{"formula": "ordered Zr0.5Ti0.5Se2", "sg": "P2/m, no. 10", "case": "uniaxial [010] strain of -1%", "xc": "rVV10", "softest optical mode frequency at q = 0 (negative if unstable) [cm⁻¹]": -80.68}
{"formula": "Nb4Pt", "sg": "I4/m, no. 87", "xc": "r²SCAN+SOC", "mean density of states in a window of roughly ±0.4 eV centred on EF [states/eV per atom]": 0.820}
{"formula": "ordered Hg0.25Zn0.75S", "sg": "P-43m, no. 215", "xc": "PBEsol", "remark": "doubtful", "ε∞ (isotropic average)": 6.997, "zero-frequency electronic refractive index (directional average)": 2.645}
{"formula": "SrRh2As2", "sg": "I4/mmm, no. 139", "case": "uniaxially strained by +3.6% along [001], zero transverse strain", "xc": "PBEsol", "mean density of states in a window of roughly ±0.2 eV centred on EF [states/eV per atom]": 0.599, "strain energy per atom [meV/atom]": 6.567, "uniaxial stress (+ tensile, − compressive) [GPa]": 2.949}
{"formula": "Ge4SSeTe2", "sg": "R-3m, no. 166", "case": "P = 1.5 GPa", "xc": "PBEsol", "softest optical mode frequency at q = 0 (negative if unstable) [cm⁻¹]": -83.67}
{"formula": "TiCu5", "sg": "Cmmm", "xc": "SevenNet-l3i5 (machine-learned potential)", "remark": "without LO-TO splitting", "highest-frequency Γ mode without LO–TO splitting [cm⁻¹]": 238}
{"formula": "Ti3Ta6Mo2W", "sg": "Immm, no. 71", "xc": "SOGGA", "mean density of states in a window of roughly ±0.4 eV centred on EF [states/eV per atom]": 1.168}
{"formula": "HfTaW2Si2", "sg": "Fmm2", "xc": "AM05", "ΔHf [eV atom⁻¹]": -0.44}
{"formula": "NbRh", "sg": "P4/mmm, no. 123", "case": "under biaxial strain of -0.8% in the (100) plane", "xc": "r2SCAN", "atomic volume [Å3/atom]": 15.5, "experimental value": "unstrained NbRh (P4/mmm): volume 15.38 Å³/atom (diffraction)"}
{"formula": "Zr4AgCu", "sg": "P4/mmm, no. 123", "xc": "EAM (force field)", "remark": "doubtful: it relaxed to a cell whose proportions differ from the given one's by over 8%", "softest optical mode frequency at q = 0 (negative if unstable) [cm⁻¹]": 85.64}
{"formula": "RbCaSbI6", "sg": "P312, no. 149", "case": "under biaxial strain of -0.75% in the (0001) plane", "xc": "PET-OMAD-S (machine-learned potential)", "strain energy per atom [meV/atom]": 0.234, "⟨σ∥⟩ (tension positive) [GPa]": -0.099}
{"formula": "CaMo2O5", "sg": "P21/m, no. 11", "case": "+3% (100) biaxial strain, out-of-plane dimension fixed", "xc": "HSE06", "strain energy per atom [meV/atom]": 21.93, "⟨σ∥⟩ (tension positive) [GPa]": 8.316}
{"formula": "Cs2TlCl3", "sg": "Immm, no. 71", "case": "+1.5% (001) biaxial strain, out-of-plane dimension fixed", "xc": "HSE06", "mean nearest-neighbour (NN) spacing [angstrom]": 3.390, "minimum distance from Cs to its nearest neighbors [angstrom]": 3.457, "longest Cs–X distance (X = first-shell neighbor) [angstrom]": 3.579}
{"formula": "Ga2AlPTe3", "sg": "Cm, no. 8", "xc": "r²SCANh", "atomic volume [Å3/atom]": 27.8}
{"formula": "VGaRu2", "sg": "P4/mmm, no. 123", "xc": "MACE-MPA-0 (machine-learned potential)", "ΔHf [eV atom⁻¹]": -0.38}
{"formula": "AgCdAsS4", "sg": "I-4, no. 82", "xc": "PBEsol", "stiffness matrix element C33 [GPa]": 39.94, "stiffness matrix element C44 [GPa]": 20.33, "Poisson's ratio (Voigt–Reuss–Hill average)": 0.278, "polycrystalline P-wave velocity [km/s]": 3.597, "speed of sound (shear waves, polycrystal) [km/s]": 1.996, "θD from elastic constants [K]": 236.4}